First-principles data

crystal & symmetry & system & theory & remark & net spin moment [μB/atom] & experimental value \\
\hline
trigonal ordered CrSe$_{0.5}$Te$_{0.5}$ & P3m1 & on the lattice of Mn2SeTe & GGA-PBE & - & 0.00 & - \\
FePbGeTaO6 & F-43m & - & GGA-PBE & - & 0.50 & - \\
CaMnAsBi & I4/mmm & +1.5% biaxial strain in the (001) plane & GGA-PBEsol & - & 0.00 & - \\
cubic Fe$_4$InLiO$_8$ & F$\bar{4}$3m & - & rSCAN & not the ground state; doubtful & 1.43 & - \\
RbKRhF6 & F-43m & - & r²SCAN & - & 0.11 & - \\
eskolaite (Cr$_2$O$_3$) & - & at 10 GPa & mBJ & - & 0.00 & - \\
monoclinic ZrCrAgTe$_4$ & P2/m & - & GGA-PBEsol & - & 0.42 & - \\
PbAl2TiO6 & P-3m1 & - & LAK & - & 0.02 & - \\
TlNiO2 & P63/mmc & - & r²SCAN & - & 0.30 & - \\
tetragonal MnKP & P4/nmm & - & DFT-LDA & not the ground state & 0.53 & - \\
orthorhombic NiCo$_2$Fe & Cmmm & -1% biaxial strain in the (001) plane & GGA-PBE & - & 1.62 & - \\
B27 FeB & - & -2.25% biaxial strain in the (001) plane & GGA-PBE & - & 0.57 & unstrained FeB (Pnma): saturation moment per atom = 0.56 μB (extrapolated to 0 K) \\
cubic perovskite SrCoO3 & Pm-3m & -1.6% biaxial strain in the (001) plane & SCAN & - & 0.53 & unstrained SrCoO3 (cubic perovskite, Pm-3m): saturation moment per atom = 0.5 μB \\
VHfS$_4$ & - & 2D sheet, +1.6% uniaxial strain in its plane, at right angles to a shortest lattice vector & GGA-PBE & - & 0.17 & - \\
γ-Ni & - & -2.25% uniaxial strain along [110] & GGA-PBE & - & 0.67 & unstrained Ni (Fm-3m): saturation moment per atom = 0.62 μB (0 K) \\
triclinic MnLa$_2$SiO$_6$ & P$\bar{1}$ & - & GGA-PBE & not the ground state & 0.50 & - \\